Computed values

Compound; Symmetry; Method; Result; experiment
Na2PdGeO4; P-3m1, #164; PBE; mean density of states in a window of roughly ±0.2 eV centred on EF 0.555 states/eV per atom; -
In3As2Sb; P1, #1; PET-OMat-S+D3(BJ) (machine-learned potential); Debye temperature (elastic) 211.4 K; -
InGaBP3; Cm; PBE; computed smallest direct gap 0.309 eV; -
InGaN2; P3m1, #156; GW (G₀W₀@PBEsol); computed smallest direct gap 0.987 eV; In0.5Ga0.5N (alloy, wurtzite, P63mc): band gap 1.75 eV (film, 295 K, optical absorption)